Computed values

Within r²SCAN, orthorhombic ScRhGe2 (Pnma) is found to have a formation energy of -0.78 eV/atom.

Within r²SCAN, tetragonal ReF6 (rhenium hexafluoride) (I4/m) (remark: the magnetic order is undecided) is found to have a magnetic moment of 0.14 μB/atom.

Within DD-r2SCANH with spin-orbit coupling, tetragonal Cs2CdBr2Cl2 (I4/mmm) is found to have a calculated band gap of 5.68 eV.

Within r2SCAN+rVV10, cubic K3TaSe4 (I-43m) is found to have a volume of 31.3 Å³/atom.

rhombohedral CoNi2ZnGe (R3m) was studied in r²SCAN, where its magnetic moment equals 0.38 μB/atom.

monoclinic BiCuO2 (P21/m) was studied in PBE, where its density equals 7.41 g/cm³, its energy above competing phases equals 14 meV/atom and its cohesive energy equals 3.96 eV/atom.

Within r2SCAN+rVV10, monoclinic MgCd2PI3 (Pm) is found to have a volume of 35.1 Å³/atom.

Within HSE06, tetragonal BaCu2O2 (I41/amd) is found to have a volume of 16.6 Å³/atom. In experiments on BaCu2O2 (I41/amd), the volume is 16.48 Å³/atom (diffraction).

trigonal Li2LaAs2 (P-3m1) was studied in r²SCAN, where its magnetic moment equals 0.00 μB/atom.

Within r2SCAN+rVV10, monoclinic K3AgAu2Bi2 (C2/m) is found to have a bulk modulus of 16 GPa.

monoclinic Na2SnSe3 (Cc) was studied in HSE06, where its calculated band gap equals 2.13 eV.

Within r²SCAN, orthorhombic ScTiRh2Ge2 (Pnma) is found to have a magnetic moment of 0.00 μB/atom.

Within r²SCAN, Gd2Sc2OsCl4 (C2/c) is found to have a magnetic moment of 0.00 μB/atom.

Be(BF4)2 (P4/ncc) was studied in r²SCAN, where its calculated band gap equals 9.43 eV.

Within r2SCAN+rVV10, BaPt (P63/mmc) (no spin) is found to have a volume of 29.9 Å³/atom. In experiments on BaPt (P63/mmc), the volume is 30.01 Å³/atom (293 K, diffraction).

Within derived from G0W0 with the Bethe-Salpeter equation (from r2SCAN), monoclinic KVO3 (potassium metavanadate) (P21) is found to have a calculated mismatch between the optical gap and 3.9 eV of 0.64 eV.

tetragonal UNiGa3 (I4mm) was studied in r²SCAN, where its density equals 9.58 g/cm³, its cohesive energy equals 4.16 eV/atom and its states at Fermi level equals 0.67 per eV per atom.

Within r²SCAN, cubic Os2HfIn (Fm-3m) is found to have a volume of 16.8 Å³/atom.

cubic Ti2Rh6H (Fm-3m) was studied in r²SCAN, where its volume equals 12.6 Å³/atom.

Within r²SCAN, 3R-MoSe2 (R3m) is found to have an electronic permittivity by r2SCAN of 12.85. In experiments on MoSe2 (2H, P63/mmc), the electronic permittivity is 17.1 (in the basal plane, infrared reflectivity).

Within r²SCAN, trigonal CsScP2O7 (P312) is found to have a volume of 14.8 Å³/atom.

Within LDA, cubic Mo3Fe2GeN (Fd-3m) is found to have a formation energy of -0.41 eV/atom.

Within r²SCAN, AgGaBr4 (C2221) is found to have a formation energy of -0.81 eV/atom.

Within r²SCAN, tetragonal YFeC (P42/mmc) is found to have a volume of 16.0 Å³/atom.